Calculated properties

Within HSE06, the O<sub>2</sub>Ta (110) surface in I4<sub>1</sub>/a, no. 88 (6.8 Å film) is found to have a theoretical direct gap E<sub>g</sub>,dir of 1.408 eV. Experimentally, O2Ta (P42/mnm) has a band gap of 0.3 eV (film, spectroscopic ellipsometry). CoCuIrRh in P3m1, no. 156 was studied in PET-OMat-S (machine-learned potential), where its V/N equals 13 Å³/atom. Substitutional Li on the Cd site (site 1 of 3) in Cd<sub>3</sub>Se<sub>4</sub>Te<sub>4</sub>Zn<sub>5</sub> in Cm, no. 8 (1 in 9) was studied in PBEsol (remark: doubtful), where its total spin magnetic moment of the cell equals 0.162 Bohr magnetons and its maximum spin magnetic moment on a single atom equals 0.027 Bohr magnetons. A neutral Pt vacancy (next to 4 Ga and 8 Pt) in GaPt<sub>6</sub>Ta in P4/mmm, no. 123 (32-atom cell) was studied in r2SCAN, where its mean radial shift ⟨Δr⟩ of the defect's first neighbours (negative if inward) equals -0.054 angstrom and its largest displacement magnitude among host-lattice atoms equals 0.110 angstrom. Ca<sub>6</sub>CuGa<sub>6</sub>PdSn<sub>4</sub> in P-62m, no. 189 was studied in r2SCAN, where its V/N equals 23 Å³/atom. Within vdW-DF2, a neutral Al vacancy (8-fold site) in AlFe<sub>2</sub>Si in Pm-3m, no. 221 (32-atom cell, from the pure elements) (remark: doubtful: it includes the strain energy of another functional's geometry) is found to have an E<sub>f</sub> of 2.1 eV. Within HSE06, the NiO<sub>2</sub>Sb (110) surface in C222<sub>1</sub>, no. 20 (8.8 Å film) is found to have a net magnetic moment μ of 0.2 μB per atom. Within rev-vdW-DF2, substitutional Al on the Si site (site 5 of 5) in Si<sub>10</sub>TiW<sub>4</sub> in I4/mmm, no. 139 (10% Al) is found to have a density of states within about 0.4 eV of the Fermi energy of 0.300 states/eV per atom.